## trigonal PSeTe₂Y₂ (space group P-3m1)
GGA-PBE results
enthalpy of formation: -0.8 eV per atom

## SnSiO4 (space group Cmmm)
GGA-PBEsol results
lattice parameter along the a axis: 6.275 Å
cell length b: 6.437 Å
c-axis length: 2.956 Å
crystal density: 5.862 g/cm^3
average nearest-neighbour interatomic distance: 1.839 Å
minimum first-shell coordination distance d_min of Si: 1.761 Å

## CsCl-type MnPd
WC results
DOS within ~0.4 eV of E_F: 0.601 states/eV per atom
highest spin moment of any atom: 3.899 μB
measured: MnPd (P4/mmm): ordered moment = 4.4 μB (for Mn, neutron diffraction)

## monoclinic CrPS₄ (space group C2/m), (001) plane strained biaxially by -0.75%
rev-vdW-DF2 results
highest spin moment of any atom: 2.763 μB
E_strained − E_unstrained: 0.956 meV atom⁻¹
mean in-plane stress (negative in compression): -0.938 GPa
measured: unstrained CrPS4 (C2/m): ordered moment = 2.8 μB (for Cr, 3 K, neutron powder diffraction)

## trigonal BaO₉Sr₂Zr₃ (space group P-3m1)
GGA-PBEsol results
remark: without LO-TO splitting
highest-frequency Γ mode without LO–TO splitting: 814 1/cm

## trigonal AlGaN₂ (space group P3m1)
RPBE results
cell volume per atom: 11 A^3/atom

## monoclinic O₆Si₂Ti (space group C2), (001) plane strained biaxially by -1.5%
GGA-PBE results
maximum first-shell Ti–neighbour separation r_max: 1.814 Å
out-of-plane strain normal to (001): 0.335 %

## hexagonal HfMo₂N₃ (space group P-6m2), (10-10) plane strained biaxially by +1.5%
PET-OMat-S (machine-learned potential) results
E_strained − E_unstrained: 9.155 meV atom⁻¹
mean in-plane stress (negative in compression): 8.924 GPa

## cubic AlBa₂O₆Ta (space group Fm-3m), input structure in space group C2/m
r2SCAN+D3(BJ) results
enthalpy of formation: -3.4 eV per atom

## TiRuIrAl (space group P4mm), +3.6% biaxial strain in the (110) plane, other dimensions held
r²SCAN results
remark: without LO-TO splitting
highest-frequency Γ mode without LO–TO splitting: 365 1/cm

## L12 LaTl₃ (space group Pm-3m)
r²SCAN results
cell volume per atom: 29 A^3/atom

## beta-HgS (space group F-43m)
LDA results
incompressibility: 65 GPa
measured: HgS (cinnabar): bulk modulus = 19.4 GPa (isothermal, powder XRD)

## orthorhombic BaO₆SrZr₂ (space group Imm2)
revPBE results
CBM effective mass: 0.68 mₑ

## monoclinic As₂Ga₄P₃Sb (space group Cm), (001) plane strained biaxially by +2%
PBE0@PBE results
computed VBM–CBM gap: 1.0 eV

## B2 BrK
HSE results
computed VBM–CBM gap: 5.2 eV
measured: BrK (Fm-3m): band gap = 7.6 eV

## cubic BiTe (space group Fm-3m)
PET-MAD-S 1.6 (machine-learned potential) results
remark: doubtful: it includes the strain energy of another functional's geometry
energy difference ΔE with respect to the P-3m1 phase: 153.8 meV atom⁻¹